Calculated properties

Crystal	Space group	Case	Method	Remark	Result	expt.
orthorhombic Pt5Ag3	Amm2	-	r2SCAN meta-GGA	-	a 2.775 Å; length of lattice vector b 16.14 Å; c 5.670 Å; volumetric mass density 16.99 g/cm3; mean NN distance 2.750 Å; minimum first-shell distance around Ag 2.728 Å	-
orthorhombic BaIrIn2	Cmcm	at 2 GPa	r2SCAN meta-GGA	-	a 4.459 Å; length of lattice vector b 11.30 Å; c 8.018 Å; volumetric mass density 9.193 g/cm3; mean NN distance 2.859 Å; minimum first-shell distance around Ir 2.793 Å	BaIrIn2 (Cmcm): a = 4.433, b = 11.513, c = 8.06 Å (diffraction, on the paper's own axes)
monoclinic La4AgS7	C2/m	ε_biax = -1.2% in the (010) plane	r2SCAN meta-GGA	-	a 15.18 Å; length of lattice vector b 4.940 Å; c 10.58 Å; volumetric mass density 4.936 g/cm3; mean NN distance 2.679 Å; minimum first-shell distance around La 2.743 Å	-
monoclinic PdGa2F8	C2/m	-	r²SCAN+rVV10	-	a 11.20 Å; length of lattice vector b 5.163 Å; c 4.734 Å; volumetric mass density 5.234 g/cm3; mean NN distance 1.873 Å; angle β between the conventional lattice vectors a and c 112.7 °	-
tetragonal Ba2Ga3Al4Ge	P-4m2	ε_biax = +3% in the (001) plane	r2SCAN meta-GGA	-	a 4.735 Å; c 10.56 Å; volumetric mass density 4.657 g/cm3; mean NN distance 2.840 Å; minimum first-shell distance around Ga 2.629 Å; maximum distance from Ga to its first-shell neighbors 2.732 Å	-
rhombohedral TlCoF6	R-3	-	r2SCAN meta-GGA	-	a 5.081 Å; c 14.24 Å; volumetric mass density 5.904 g/cm3; mean NN distance 1.940 Å	-
bismuth-IV	Cmce	uniaxial strain ∥ [001]: +3%	GGA-PBEsol	-	a 11.18 Å; length of lattice vector b 6.609 Å; c 6.731 Å; volumetric mass density 11.16 g/cm3; mean NN distance 3.310 Å; minimum first-shell distance around Bi 3.250 Å	Bi (Cmce): a = 4.53, c = 4.87 Å (film, 1 layer, 295 K, STM, on the paper's own axes); unstrained Bi (rhombohedral, R-3m): density 9.8 g/cm³ (298 K)
rhombohedral Pb3Cd2S3Te2	R3m	uniaxial strain ∥ [1-100]: +1.5%	HSE06 hybrid DFT	-	a 4.281 Å; c 51.63 Å; volumetric mass density 7.361 g/cm3; mean NN distance 2.908 Å; minimum first-shell distance around Te 2.989 Å; maximum distance from Te to its first-shell neighbors 3.253 Å	-
orthorhombic V6Ni3Pt	Amm2	-	r2SCAN meta-GGA	-	a 3.608 Å; length of lattice vector b 3.582 Å; c 19.34 Å; volumetric mass density 8.994 g/cm3; mean NN distance 2.542 Å; minimum first-shell distance around Pt 2.542 Å	-
orthorhombic RbAuSe	Cmcm	-	GGA-PBEsol	-	a 6.762 Å; length of lattice vector b 8.361 Å; c 6.787 Å; volumetric mass density 6.255 g/cm3; mean NN distance 2.760 Å; minimum first-shell distance around Rb 3.434 Å	a = 6.782, b = 8.332, c = 6.744 Å (diffraction, on the paper's own axes)
hexagonal W3MoSe8	P-6m2	-	r²SCAN+D3(BJ)	-	a 3.300 Å; c 26.11 Å; volumetric mass density 8.625 g/cm3; mean NN distance 2.529 Å	-
monoclinic Ca3V2O8 (calcium orthovanadate)	C2/m	uniaxial strain ∥ [010]: -0.75%	r2SCAN meta-GGA	-	a 9.826 Å; length of lattice vector b 5.465 Å; c 6.895 Å; volumetric mass density 3.454 g/cm3; mean NN distance 1.845 Å; minimum first-shell distance around V 1.685 Å	unstrained Ca3V2O8 (II, trigonal, R3c): density 3.172 g/cm³
orthorhombic Zr6MnAu	Fmmm	-	r2SCAN meta-GGA	-	a 6.572 Å; length of lattice vector b 6.575 Å; c 15.27 Å; volumetric mass density 8.046 g/cm3; mean NN distance 2.931 Å	-
monoclinic Sr2CoN2O8	C2/m	at 4 GPa	r2SCAN meta-GGA	doubtful: the cells may be in different spin or electronic states, so their differences needn't come from the stated change	a 11.24 Å; length of lattice vector b 4.745 Å; c 6.179 Å; volumetric mass density 4.052 g/cm3; mean NN distance 1.584 Å; minimum first-shell distance around O 1.310 Å	-
hexagonal SnTe2 (tin ditelluride)	P63mc	ε_biax = -1% in the (0001) plane	r²SCAN+rVV10	-	a 4.116 Å; c 13.03 Å; volumetric mass density 6.498 g/cm3; mean NN distance 2.957 Å; minimum first-shell distance around Sn 2.955 Å; maximum distance from Sn to its first-shell neighbors 2.963 Å	-
Hf3Ga5	Pmmm	-	r2SCAN meta-GGA	-	a 3.934 Å; length of lattice vector b 4.125 Å; c 8.604 Å; volumetric mass density 10.51 g/cm3; mean NN distance 2.795 Å	-
tetragonal CaPt2GaPb	P4/nmm	ε_biax = -2.4% in the (001) plane	r2SCAN meta-GGA	-	a 4.117 Å; c 12.25 Å; volumetric mass density 11.31 g/cm3; mean NN distance 2.744 Å; minimum first-shell distance around Ga 2.546 Å; maximum distance from Ga to its first-shell neighbors 2.546 Å	-
CdSiF6	R-3	-	r2SCAN meta-GGA	-	a 4.979 Å; c 13.68 Å; volumetric mass density 4.318 g/cm3; mean NN distance 1.765 Å	-
orthorhombic CsRb2CdF5	Immm	ε_biax = -1.5% in the (100) plane	HSE06 hybrid DFT	-	a 4.478 Å; length of lattice vector b 6.519 Å; c 12.99 Å; volumetric mass density 4.478 g/cm3; mean NN distance 2.456 Å; minimum first-shell distance around Rb 2.709 Å	-
monoclinic Sr3Zn4Si2	C2/m	-	r2SCAN meta-GGA	-	a 11.71 Å; length of lattice vector b 4.314 Å; c 8.779 Å; volumetric mass density 4.427 g/cm3; mean NN distance 2.750 Å; angle β between the conventional lattice vectors a and c 100.9 °	-
CGa4Cl6O	R3m	at 1 GPa	HSE06+D3	-	a 12.18 Å; c 6.937 Å; volumetric mass density 2.903 g/cm3; mean NN distance 1.985 Å	-
orthorhombic NiPdZn10	Imm2	uniaxial strain ∥ [010]: +0.75%	r2SCAN meta-GGA	-	a 8.124 Å; length of lattice vector b 8.581 Å; c 4.654 Å; volumetric mass density 8.383 g/cm3; mean NN distance 2.609 Å; minimum first-shell distance around Zn 2.599 Å	-
monoclinic InAuAs2	C2/m	ε_biax = +1.6% in the (001) plane	r2SCAN meta-GGA	-	a 11.76 Å; length of lattice vector b 3.745 Å; c 4.335 Å; volumetric mass density 8.434 g/cm3; mean NN distance 2.606 Å; minimum first-shell distance around As 2.500 Å	-
monoclinic TaW2S4Se2	Cm	-	rev-vdW-DF2	-	a 12.56 Å; length of lattice vector b 3.272 Å; c 9.794 Å; volumetric mass density 8.025 g/cm3; mean NN distance 2.450 Å; angle β between the conventional lattice vectors a and c 120.9 °	-